DFT results

1. tetragonal Li2InBS4 (space group I-4): PET-OMat-S (machine-learned potential) atomic volume 19 Å^3/atom
2. monoclinic magnesium metagermanate (space group P21/m): DFT (LDA) atomic volume 12 Å^3/atom [experiment: MgGeO3 (C2/c): volume 10.88 Å³/atom (293 K, diffraction)]
3. HfZr2Al (space group I4/mmm): optB88-vdW atomic volume 21 Å^3/atom
4. zinc-blende Si0.5Ge0.5: DFT (r2SCAN) atomic volume 21 Å^3/atom
5. orthorhombic Cs2Li4AsSb (space group Pmm2): hybrid DFT (HSE06) atomic volume 29 Å^3/atom
6. Ba2LuSbO6 (space group Fm-3m): DFT (r2SCAN) atomic volume 15 Å^3/atom
7. BaCaTe2 (space group R-3m): rMS-RPBEl atomic volume 39 Å^3/atom
8. monoclinic Na2LaBiS4 (space group P2/m), uniaxial strain ε = +1.5% along [100]: PET-OMat-S (machine-learned potential) atomic volume 25 Å^3/atom
9. orthorhombic silicon(IV) oxide (space group Ibam), uniaxial strain ε = -2.4% along [100]: PET-OMAD-S (machine-learned potential) atomic volume 13 Å^3/atom [experiment: unstrained SiO2 (P3221): volume 12.55 Å³/atom (diffraction)]
10. orthorhombic Ag2CdSiS2Se2 (space group Fmm2): PET-OMAD-S (machine-learned potential) atomic volume 23 Å^3/atom
11. tetragonal Cd4SSe2Te (space group P-4m2), 4 GPa: DFT-PBEsol atomic volume 27 Å^3/atom
12. rhombohedral Cd2Pb2SeTe3 (space group R3m): PBEsol0+SOC atomic volume 38 Å^3/atom